Computed values

With optB88-vdW, we obtain for monoclinic CaHfTa₂O₈ (P2) a calculated smallest direct gap of 4.043 eV.
With HSE06@PBE, we obtain for hexagonal InAlO₃ (P6₃/mmc) ((0001) biaxial strain, ε = +1%) a calculated smallest direct gap of 4.236 eV.
With HSE06@PBE, we obtain for cubic Pb₂ZrSnO₆ (Fm3̄m) a calculated smallest direct gap of 3.678 eV.
With HSE06 hybrid DFT, we obtain for a sheet of ScGeBiSe4 a calculated smallest direct gap of 1.646 eV.
Calculations on cubic Cs₂PdI₆ (Fm3̄m) with HSE06 hybrid DFT yield a calculated smallest direct gap of 0.527 eV.
With HSE06 hybrid DFT, we obtain for tetragonal ordered K₀.₄Na₀.₆I (I4/mmm) a calculated smallest direct gap of 4.681 eV.
In the lab, ZnS (sphalerite, F-43m) shows a band gap of 3.8 eV (p-type). Calculations on 15R-zinc sulphide (R3m) (under 6 GPa pressure) with DFT (PBEsol) yield a calculated smallest direct gap of 2.404 eV.
Calculations on trigonal Mg₄TiSiO₈ (P3m1) with rev-vdW-DF2 yield a calculated smallest direct gap of 4.572 eV.
Calculations on HgCdSTe (P3m1) (+1.5% uniaxial strain along [11-20], other dimensions held) with PBE+D3(BJ) (remark: doubtful: the gap is so narrow that the bands may be crossed or inverted) yield a calculated smallest direct gap of 0.050 eV.
With HSE06@PBE, we obtain for triclinic Zr₂N₂O (P1) (uniaxial strain ε = -3% along [001]) a calculated smallest direct gap of 3.196 eV.
With HSE06@PBE, we obtain for In4P3As (Cm) (+1.5% biaxial strain in the (001) plane, other dimensions held) a calculated smallest direct gap of 0.770 eV.
With MS2, we obtain for trigonal Mg₂ZnS₃ (P3m1) a calculated smallest direct gap of 2.967 eV.
Calculations on Ga2AlP3 (P3m1) (+1.2% uniaxial strain along [1-100]) with DFT-LDA yield a calculated smallest direct gap of 1.600 eV.
Calculations on trigonal In₃AlGa₂As₆ (P31m) with B3LYP yield a calculated smallest direct gap of 1.035 eV.
With HSE03, we obtain for Pb3ZrTi2O9 (P4/mmm) a calculated smallest direct gap of 2.602 eV.
With rSCAN, we obtain for tetragonal Sr₂ZrHfO₆ (P4/mmm) a calculated smallest direct gap of 4.218 eV.
When In0.5Ga0.5N (alloy, wurtzite, P63mc) is measured, the band gap is 1.75 eV (film, 295 K, optical absorption). Calculations on InGaN2 (R3m) with r2SCAN+D3(BJ) yield a calculated smallest direct gap of 0.403 eV.
With HSE06@PBE, we obtain for monoclinic CdSnGe₂O₇ (C2) (uniaxial strain ε = -1% along [100]) a calculated smallest direct gap of 3.845 eV.
With rSCAN, we obtain for MgCdSn2O6 (R3) (+2% biaxial strain in the (0001) plane) a calculated smallest direct gap of 2.226 eV.
Experiment gives Mg0.5Zn0.5O (alloy, P63mc) a band gap of 4.5 eV (film). Calculations on orthorhombic ordered Mg₀.₅Zn₀.₅O (Pmc2₁) (uniaxial strain ε = +2% along [100]) with HSE06 hybrid DFT yield a calculated smallest direct gap of 3.818 eV.
Calculations on LiAlS2 (R-3m) with mBJ yield a calculated smallest direct gap of 4.085 eV.
With GW (G0W0 from PBE), we obtain for trigonal LaYO₃ (lanthanum yttrium oxide) (P3̄m1) a calculated smallest direct gap of 5.787 eV.
In the lab, PbTe (Fm-3m) shows a smallest direct gap of 0.32 eV (rocksalt, 300 K, direct). Calculations on altaite (lead(II) telluride) with DFT (PBEsol) yield a calculated smallest direct gap of 0.612 eV.
With B3LYP, we obtain for monoclinic ordered Ge₀.₃₇₅Si₀.₆₂₅ (Pm) a calculated smallest direct gap of 1.946 eV.
Measurements on unstrained Ba3Zr2S7 (P42/mnm) find a band gap of 1.28 eV (single crystal, 295 K, photoluminescence peak). Calculations on tetragonal Ba₃Zr₂S₇ (I4/mmm) ((001) biaxial strain, ε = -1.6%) with HSEsol yield a calculated smallest direct gap of 1.471 eV.
With HSEsol, we obtain for trigonal HfSiC₂ (P3m1) a calculated smallest direct gap of 1.570 eV.
When Cd0.5Zn0.5S0.5Se0.5 (wurtzite, P63mc) is measured, the band gap is 2.43 eV (film, 300 K, optical transmission). Calculations on trigonal CdZnSSe (P3m1) with HSE06 hybrid DFT yield a calculated smallest direct gap of 1.605 eV.
Calculations on Bi3AsSe3 (R3m) with PBE0@PBE yield a calculated smallest direct gap of 2.751 eV.
Experiment gives TlCl (Pm-3m) a smallest direct gap of 3.41 eV (CsCl structure, 4.2 K, X6+ to X6-). Calculations on B2 thallium(I) chloride with GW (G0W0 from PBE) yield a calculated smallest direct gap of 3.211 eV.
As measured, In0.20Ga0.80N (alloy, P63mc) has a band gap of 2.4 eV (film, 298 K, n-type, corrected for Fermi energy using interpolated electron mass, resonant Raman scattering). Calculations on InGa4N5 (I-4) with DFT (PBEsol) yield a calculated smallest direct gap of 1.151 eV.
Calculations on hexagonal ordered Ge₀.₅Si₀.₅C (P6̄m2) with DFT (PBE) yield a calculated smallest direct gap of 1.512 eV.
With HSE06@PBE, we obtain for monoclinic GeSi₂N₄ (Pm) (shear strain of +1.12% between the [001] and [010] directions) a calculated smallest direct gap of 5.293 eV.